1. ordered Sc0.5Al0.5N in P-4m2, No. 115: PBE low-frequency dielectric constant 11.3
2. Si4C3Ge in I-42m, No. 121, neutral vacant C site (site 2 of 2), 32-atom simulation cell: PBE mean outward displacement of first-shell atoms from the defect site 0.007 angstrom, maximum change in position of a host atom 0.243 angstrom
3. SnBiSbTe4, sheet: HSE06 conduction band minimum below the vacuum level 4.17 eV
4. Sn7Si in P-43m, neutral Sn vacancy (next to 1 Si and 3 Sn), 32-atom cell, Sn-rich: LDA ΔEf 1.26 eV
5. Ta2NbN5 in Cmc21: PBE orientationally averaged effective hole mass (harmonic average) 0.559 m₀
6. FeNiP4 (110) in P2/m, No. 10, 5.0 Å thin film: r2SCAN (remark: doubtful) average DOS within approximately ±0.2 eV of the Fermi level 0.349 states/eV per atom
7. WMoO6 in Amm2, sheet, 1 layer: r²SCAN+rVV10 (remark: doubtful: it includes the strain energy of another functional's geometry) formation energy per atom -2.12 eV per atom
8. PbSnSeTe (11-20) in R3m, No. 160, 8.9 Å thin film: MACE-MPA-0 (machine-learned potential) γ_surf 0.18 J/m²
9. GaAlS3 (001) in C2/m, No. 12, 20.3 Å thin film: PBEsol γ_surf 0.68 J/m²
10. W2Mo5, thin film exposing the (001) face, approximately 10 Å thick, {411} in cubic notation: r2SCAN computed band gap 0.00 eV
11. VZn3 in Pm-3m, No. 221, In-for-Zn substitution, on 1 of 24 sublattice sites: PBE substitutional energy 0.44 eV
12. ordered Sn2.5Ge2.5H2, ultrathin sheet: PBE lattice constant a 4.388 angstrom, lattice parameter b 6.206 angstrom, geometric thickness (center to center of the outermost atoms) 11.53 angstrom
13. ZrSSe in P63mc, sheet, 2 layers: RPBE (remark: doubtful) conduction band minimum below the vacuum level 5.61 eV
14. TiSi2, thin film exposing the (001) face, ca. 11 Å thick, outermost titanium exchanged for zirconium: PBE average DOS within approximately ±0.2 eV of the Fermi level 0.468 states/eV per atom
15. MgZn2O3 in P3m1, No. 156, neutral vacant O site (site 5 of 6), 36-atom simulation cell: revPBE computed largest spacing between adjacent energy levels near the Fermi level 0.974 eV, computed energy gap between occupied and unoccupied states 0.974 eV; vs measured: MgZn2O3 (alloy, P63mc): band gap 3.99 eV (film, optical transmission)
16. half-Heusler TiCoAs, neutral vacant Ti site, 24-atom simulation cell: PBEsol mean outward displacement of first-shell atoms from the defect site -0.042 angstrom, maximum change in position of a host atom 0.042 angstrom
17. LiTaO3 in P4mm: PBE average volume per atom 12.4 Å^3/atom; vs measured: LiTaO3 (R3c): volume 10.57 Å³/atom (293 K, diffraction)
18. ordered W0.5Mo0.5 (001) in P21/m, No. 11, 10.3 Å thin film: PBEsol WF 4.30 eV
19. KScO2 (11-20) in R-3m, No. 166, 4.8 Å thin film: LDA conduction band minimum below the vacuum level 1.67 eV
20. ZrTiO4 in Pmma, (100) surface, 9.7 Å film: PBE conduction band minimum below the vacuum level 4.29 eV
21. SnPbSi2O8 in Pm, No. 6: r2SCAN orientationally averaged effective hole mass (harmonic average) 2.060 m₀
22. Pb4SnSe4Te in R3m, (11-20) surface, 6.5 Å film: WC computed band gap 0.45 eV; vs measured: bulk Pb4SnSe4Te (alloy, Fm-3m): band gap 0.14 eV (300 K, handbook value)
23. TaSi2 in P3212, Ge substituting for Si, 1 in 18: PBEsol average DOS within approximately ±0.4 eV of the Fermi level 0.310 states/eV per atom
24. Na3N in P6/mmm, O substituting for N, 25% O: PBEsol average DOS within approximately ±0.4 eV of the Fermi level 0.126 states/eV per atom
25. HfZr2Ni3Al3 (010) in Amm2, No. 38, 17.7 Å thin film: PBEsol WF 3.78 eV
26. LuYO3 in P3m1, No. 156, Ba-for-Lu substitution, (0001)-oriented, in-plane biaxial strain of +1%, 1 of 6 sites doped: PBEsol total spin magnetic moment of the cell 0.939 μB, max. atomic spin moment ms 0.106 μB
27. ordered Hf0.8Ti0.2S2 in P-1, No. 2, neutral interstitial H atom, 30-atom simulation cell: PBE+D3(BJ) maximum change in position of a host atom 0.153 angstrom
28. PtNiGa2 (110) in P4/mmm, No. 123, 8.5 Å thin film: PBE WF 4.72 eV
29. In4As3N in P-43m, No. 215: PBE average volume per atom 25.6 Å^3/atom
30. BaNiS2 in P4/nmm, (100) surface, 4.3 Å film: SevenNet-l3i5 (machine-learned potential) γ_surf 0.43 J/m²
31. NiSb2, (100) film, about 10 Å thick: PBEsol average DOS within approximately ±0.2 eV of the Fermi level 0.353 states/eV per atom
32. Ca2SbCl in P3m1, No. 156: HSE06@PBE computed band gap 1.89 eV